DFT results

[r²SCAN] Ca4Ir2PdPtZn2 in Cm, no. 8: density of electronic states g(E) within roughly 0.4 eV on either side of the Fermi level = 0.345 states/eV per atom, maximum zone-centre vibrational frequency of the computational cell = 235.6 cm-1, alloy formation enthalpy from the Imm2 parent compounds Ca2IrPdZn and Ca2IrPtZn = 0.538 meV/atom
[PET-OMAD-S+D3(BJ) (machine-learned potential)] ordered Sc0.25Ga0.25Al0.5N in R3m, no. 160: modulus of rigidity (Hill average) = 70.51 GPa, Hill Young's modulus EH = 187.2 GPa, c11 = 313.6 GPa, c12 = 124.2 GPa, c13 = 95.60 GPa, c33 = 371.4 GPa
[TM] NbGe in P63/mmc: calculated E_gap = 0.00 eV
[PET-OMat-S (machine-learned potential)] LaLuO3 in P3m1, at 3 GPa (remark: without LO-TO splitting): highest Γ-point phonon frequency = 523 cm-1
[PBEsol] FeCoPd2P2 in P-4m2: density of electronic states g(E) within roughly 0.4 eV on either side of the Fermi level = 0.600 states/eV per atom
[GAM] CdHfN2 in R-3m (remark: without LO-TO splitting): highest Γ-point phonon frequency = 558 cm-1
[MACE-MPA-0 (machine-learned potential)] Ba4SiP in P4/mmm: c44 = 7.47 GPa, Poisson's ratio νH in the Hill approximation = 0.329, speed of sound (longitudinal, polycrystalline) = 3.182 km/s, transverse elastic wave velocity in the polycrystal = 1.606 km/s, Debye temperature from elastic constants = 157.3 K
[PBEsol] NiAuBi3 in P21/m: density of electronic states g(E) within roughly 0.2 eV on either side of the Fermi level = 0.452 states/eV per atom
[SevenNet-l3i5 (machine-learned potential)] ZnScInSSe3 in P1, no. 1: E_f = -0.93 eV/atom
[LDA] Ti3ZnAlIn in I4/mmm (remark: doubtful: it includes the strain energy of another functional's geometry): alloy formation enthalpy from the P4/mmm parent compounds Ti3ZnAl2 and Ti3ZnIn2 = 7.911 meV/atom
[PBEsol+DMFT] TaW2MoAs4 in Pmm2, on the lattice of TaW2MoP4: largest persistent d-electron local moment in the paramagnet = 0.086 μB, largest equal-time local magnetic moment of any d shell = 1.737 μB, quasi-particle mass in units of the bare band mass = 1.034
[PBEsol] TiSiO4 in I-4m2: c33 = 309.9 GPa, c44 = 87.40 GPa, Poisson's ratio νH in the Hill approximation = 0.311, speed of sound (longitudinal, polycrystalline) = 9.446 km/s, transverse elastic wave velocity in the polycrystal = 4.948 km/s, Debye temperature from elastic constants = 764.0 K
[PET-MAD-S 1.6 (machine-learned potential)] Rb2PdHg2Cl8 in C2/m, +0.75% shear strain between [010] and [001]: E(ε) − E(0) = 0.026 meV/atom, σ_shear = 0.032 GPa
[TM] In3BN2P2 in P3m1, no. 156: E_f = 0.07 eV/atom
[B3PW91] cubic perovskite CsMgCl3 in Pm-3m: calculated E_gap = 5.74 eV [experimental value: CsMgCl3 (P63/mmc): band gap = 8.5 eV]
[BEEF-vdW] CaGe3S4 in Pm, no. 6, (010) in-plane biaxial strain of -2.4%: V/N = 22.1 Å³ per atom
[PBEsol] Ag2GaBTeSe3 in P1, no. 1: crystal density = 6.127 g/cc, average nearest-neighbor distance = 2.273 angstrom, lattice constant a = 5.753 angstrom, lattice parameter b = 5.986 angstrom, cell length c = 6.550 angstrom, avg. NN distance (Se) = 2.067 angstrom
[MACE-MPA-0 (machine-learned potential)] NaBa2AgBr6 in R3, no. 146: E_f = -1.83 eV/atom
[GFN1-xTB (tight binding)] Ga5P4Sb in Imm2, -0.5% biaxial strain in the (100) plane: V/N = 23.4 Å³ per atom
[LC-ωPBE] ordered HfTa0.5Nb2.5S6 in P1, no. 1: V/N = 21.0 Å³ per atom
[HSE06] MgAg2SiSe4 in I-42m, no. 121: softest optical mode frequency at q = 0 (negative if unstable) = 43.31 cm-1
[PBEsol] FePtNi in I4mm: speed of sound (longitudinal, polycrystalline) = 5.163 km/s, transverse elastic wave velocity in the polycrystal = 2.720 km/s, Debye temperature from elastic constants = 391.0 K
[r2SCAN+D3(BJ)] InAlSe2Te in Cm, no. 8, (001) in-plane biaxial strain of -0.8%: density of electronic states g(E) within roughly 0.2 eV on either side of the Fermi level = 0.054 states/eV per atom, E(ε) − E(0) = 1.330 meV/atom, average in-plane stress (σxx + σyy)/2 (tensile > 0) = -1.030 GPa
[r2SCAN+rVV10] TaMo2Mn in Immm, no. 71: V/N = 14.9 Å³ per atom
[SevenNet-0 (machine-learned potential)] Ca2Pd3Ga in R-3m, no. 166: softest optical mode frequency at q = 0 (negative if unstable) = 69.64 cm-1
[HSEsol] Ga2AlBSb4 in P-42m, no. 111: calculated direct band gap = 0.832 eV
[HSE06] Ru4RhAg in P-6m2, no. 187 (remark: doubtful: it includes the strain energy of another functional's geometry): E_f = 0.19 eV/atom
[PBEsol] SrFeIrSe6 in P312, no. 149: calculated E_gap = 0.00 eV
[LDA] W2Mo4RuIr in Pmmm: calculated E_gap = 0.00 eV
[PBEsol] InAl5As3P3 in P3m1 (remark: doubtful): direction-averaged optical dielectric constant = 9.453, long-wavelength index of refraction (isotropic average) = 3.075
[SevenNet-0 (machine-learned potential)] TaRh2B4 in Immm, no. 71, uniaxial strain ε = +1.5% along [001] (remark: doubtful: it relaxed to a cell whose proportions differ from the given one's by over 8%): softest optical mode frequency at q = 0 (negative if unstable) = -149.3 cm-1
[HSE06+D3(BJ)] ordered AuSeBr0.25Cl0.75 in P1, no. 1: modulus of rigidity (Hill average) = 11.34 GPa, Hill Young's modulus EH = 29.61 GPa, maximum zone-centre vibrational frequency of the computational cell = 360.5 cm-1, alloy formation enthalpy from the P-1 parent compounds AuSeCl and AuSeBr = 0.688 meV/atom, Poisson's ratio νH in the Hill approximation = 0.305, speed of sound (longitudinal, polycrystalline) = 2.416 km/s